Computed values

HSEsol predicts that the (100) facet of GaIn4N5 (space group Imm2, no. 44) (3.4 Å thick layer) has a calculated minimum direct band gap of 2.473 eV. In experiments on Ga0.2In0.8N (alloy, P63mc), the band gap is 0.98 eV (film, 10 K, photoluminescence).
HSE06 predicts that the (10-10) facet of AlIrF6 (space group R-3, no. 148) (4.3 Å thick layer) has a calculated minimum direct band gap of 2.944 eV.
HSE06 predicts that In3P2Sb (space group Cmc21, no. 36) has a calculated minimum direct band gap of 0.606 eV.
HSE06 gives the (010) facet of ZnHgS2 (space group Cm, no. 8) (5.9 Å thick layer) a calculated minimum direct band gap of 2.432 eV.
HISS predicts that the (001) facet of Ge2Si5 (space group C2/m, no. 12) (17.6 Å slab, dangling bonds saturated with H) has a calculated minimum direct band gap of 1.807 eV.
HSE06 predicts that the (100) surface of GaMoO4F (space group P4/nmm) (6.8 Å film) has a calculated minimum direct band gap of 5.134 eV.
HLE16 predicts that the (100) surface of CuIrS2 (space group C2/m) (11.7 Å film) has a calculated minimum direct band gap of 1.083 eV.
HSE06 predicts that the (010) facet of HfSiC2 (space group Pmc21, no. 26) (12.4 Å thick layer) has a calculated minimum direct band gap of 1.046 eV.
HISS predicts that a sheet of lanthanum iodide (space group Cmcm, no. 63) (1 ML) has a calculated minimum direct band gap of 3.370 eV.
HSE06 predicts that HfTl2Se3 (space group P21/m, no. 11) has a calculated minimum direct band gap of 1.330 eV.
HSE06 predicts that the (010) surface of MgHg2Te3 (space group Cc) (20.6 Å film) has a calculated minimum direct band gap of 1.344 eV.
HSE03 predicts that a sheet of zinc perrhenate (space group P-3m1, no. 164) (1 ML) has a calculated minimum direct band gap of 5.297 eV.
HISS gives the (100) surface of perovskite YGaO3 (space group Pnma) (8.3 Å film) a calculated minimum direct band gap of 5.021 eV.
r2SCAN gives a sheet of tin diselenide (space group R-3m, no. 166) (N = 5 layers) a calculated minimum direct band gap of 1.111 eV. In experiments on bulk SnSe2 (CdI2 type, P-3m1), the smallest direct gap is 1.62 eV (single crystal, 300 K, forbidden direct transitions, optical absorption edge).
r2SCAN predicts that the (11-20) facet of Al4CdSb4S (space group R3m, no. 160) (4.3 Å thick layer) has a calculated minimum direct band gap of 2.055 eV.
HSE12s predicts that the (101) facet of GeSi2 (space group I41/amd, no. 141) (15.2 Å slab, dangling bonds saturated with H) has a calculated minimum direct band gap of 1.508 eV.
r2SCAN gives AuKC2 (space group P4/mmm, no. 123) a calculated minimum direct band gap of 2.206 eV.
HSE06 predicts that the (11-20) surface of In4P3Sb (space group R3m) (8.5 Å film) has a calculated minimum direct band gap of 1.659 eV.
PBEsol predicts that the (001) facet of orthorhombic lanthanum yttrium oxide (space group Pnma, no. 62) (11.7 Å thick layer) has a calculated minimum direct band gap of 3.208 eV.
LDA predicts that the (001) facet of Cu2LiKCl4 (space group I222, no. 23) (12.0 Å thick layer) has a calculated minimum direct band gap of 2.250 eV.
rVV10 predicts that MoTe2 (space group P-6m2) has a calculated minimum direct band gap of 1.004 eV. In the lab, MoTe2 (P63/mmc) shows a smallest direct gap of 1.06 eV (roughly, as the A exciton's energy, at an unstated temperature, by spectroscopic ellipsometry, on exfoliated multilayer flakes).
HSE06+D3 gives Y2GeCl2 (space group R-3m, no. 166) a calculated minimum direct band gap of 1.105 eV.
PBEsol gives the (11-20) facet of TlO3Cl (space group R3m, no. 160) (11.9 Å thick layer) a calculated minimum direct band gap of 4.388 eV.
HISS predicts that CdHg4Te5 (space group Imm2) has a calculated minimum direct band gap of 0.464 eV. Measurements on Hg0.8Cd0.2Te (alloy, F-43m) find a band gap of 0.16 eV (298 K, optical absorption).